We ran LDA on Nb5N6 (space group P63/mcm) and found that its V/N is 11 A^3/atom. When Nb5N6 (P63/mcm) is measured, the volume is 11.02 Å³/atom (diffraction).

When NbTaYLaO₈ (space group P2) is calculated with GGA-PBEsol, the V/N is 13 A^3/atom.

We ran GGA-PBEsol on anhydrite (CaSO4) (space group Cmcm) (-0.5% biaxial strain in the (100) plane) and found that its V/N is 13 A^3/atom. In experiments on unstrained CaSO4 (Cmcm), the volume is 12.73 Å³/atom (diffraction).

When Ta₂NbN₃ (tantalum niobium nitride) (space group P6̄) (under biaxial strain of +1% in the (0001) plane) is calculated with SevenNet-l3i5 (machine-learned potential), the V/N is 12 A^3/atom.

When galena (PbS) (space group Fm3̄m) is calculated with PET-OMat-S (machine-learned potential), the V/N is 27 A^3/atom. Experiment gives PbS (Fm-3m) a volume of 25.98 Å³/atom (200 K, diffraction).

When Hf₂ZrTiN₄ (hafnium zirconium titanium nitride) (space group Cmmm) (at 2 GPa) is calculated with GGA-PBEsol, the V/N is 11 A^3/atom.

We ran GGA-PBEsol on SrSc₂HfO₆ (strontium scandium hafnium oxide) (space group Imm2) (under biaxial strain of +1.5% in the (001) plane) and found that its V/N is 13 A^3/atom.

When PbSnSeTe (space group R3m) (-3.6% uniaxial deformation along [0001]) is calculated with rev-vdW-DF2, the V/N is 30 A^3/atom.

We ran r²SCAN+D3(BJ) on Te (space group Pm3̄m) and found that its V/N is 32 A^3/atom. In experiments on Te (P3121), the volume is 33.99 Å³/atom (diffraction).

When Zn2SeTe (space group R3m) (+2% uniaxial strain along [0001]) is calculated with RPBE, the V/N is 29 A^3/atom.

We ran GGA-PBEsol on HgCdAsBr (space group R3m) (-2.4% uniaxial deformation along [0001]) and found that its V/N is 30 A^3/atom.

When FeNbTe₄ (iron niobium telluride) (space group P2/m) is calculated with rev-vdW-DF2, the V/N is 25 A^3/atom.

We ran GGA-PBE on Y3Sc4N7 (space group C2/m) (-2.4% biaxial strain in the (001) plane) and found that its V/N is 12 A^3/atom.

We ran PET-OMat-S (machine-learned potential) on VSiC2 (space group P63mc) and found that its V/N is 11 A^3/atom.

When W2RuFe3 (space group Ama2) is calculated with GGA-PBEsol, the V/N is 12 A^3/atom.

When Ge₂ScGaTe₅ (space group R3m) is calculated with rev-vdW-DF2, the V/N is 28 A^3/atom.

When SiSn (space group I-4m2) is calculated with GFN1-xTB (tight binding), the V/N is 19 A^3/atom.

When Y₂ScInN₄ (yttrium scandium indium nitride) (space group R3̄m) (under biaxial strain of +1% in the (101̄0) plane) is calculated with GGA-PBE, the V/N is 14 A^3/atom.

We ran CHGNet 0.3.0 (machine-learned potential) on ScZr₂C₃ (scandium zirconium carbide) (space group I4/mmm) (under biaxial strain of +1.5% in the (110) plane) and found that its V/N is 13 A^3/atom.

We ran GGA-PBEsol on Ba₂ZrTiO₆ (barium zirconium titanium oxide) (space group Fm3̄m) and found that its V/N is 14 A^3/atom.

When wurtzite InN (space group P63mc) (-3% biaxial strain in the (10-10) plane) is calculated with PET-OMat-S (machine-learned potential), the V/N is 16 A^3/atom. Experimentally, unstrained InN (P63mc) has a volume of 15.39 Å³/atom (diffraction).

When HfTiN2 (space group P4/mmm) is calculated with rev-vdW-DF2, the V/N is 11 A^3/atom.

We ran PBE+D3(BJ) on BiSbSe₃ (space group C2/m) and found that its V/N is 27 A^3/atom.

When Li2TaNbO6 (space group R3) (+0.8% biaxial strain in the (0001) plane) is calculated with GGA-PBEsol, the V/N is 11 A^3/atom.

When InGaP2 (space group P3m1) (-3% biaxial strain in the (0001) plane) is calculated with MACE-MPA-0+D3(BJ) (machine-learned potential), the V/N is 22 A^3/atom.

We ran GGA-PBE on delta-HfN and found that its V/N is 12 A^3/atom. In experiments on it, the volume is 11.53 Å³/atom (diffraction).

We ran MACE-MPA-0 (machine-learned potential) on MnFeNi₂ intermetallic (space group Pmmm) (under biaxial strain of +1.5% in the (010) plane) and found that its V/N is 12 A^3/atom.

When MoHfCN (space group R3m) is calculated with MACE-MPA-0 (machine-learned potential), the V/N is 11 A^3/atom.

We ran r²SCAN on RhAl intermetallic (space group P3m1) and found that its V/N is 14 A^3/atom.

When W2MoReS8 (space group P-6m2) (at 1 GPa) is calculated with r²SCAN+D3(BJ), the V/N is 18 A^3/atom.

When rocksalt KF is calculated with GGA-PBEsol, the V/N is 19 A^3/atom. When it is measured, the volume is 19.11 Å³/atom (diffraction).

We ran PET-OMAD-S (machine-learned potential) on LaIn₃ intermetallic (space group Pm3̄m) and found that its V/N is 26 A^3/atom.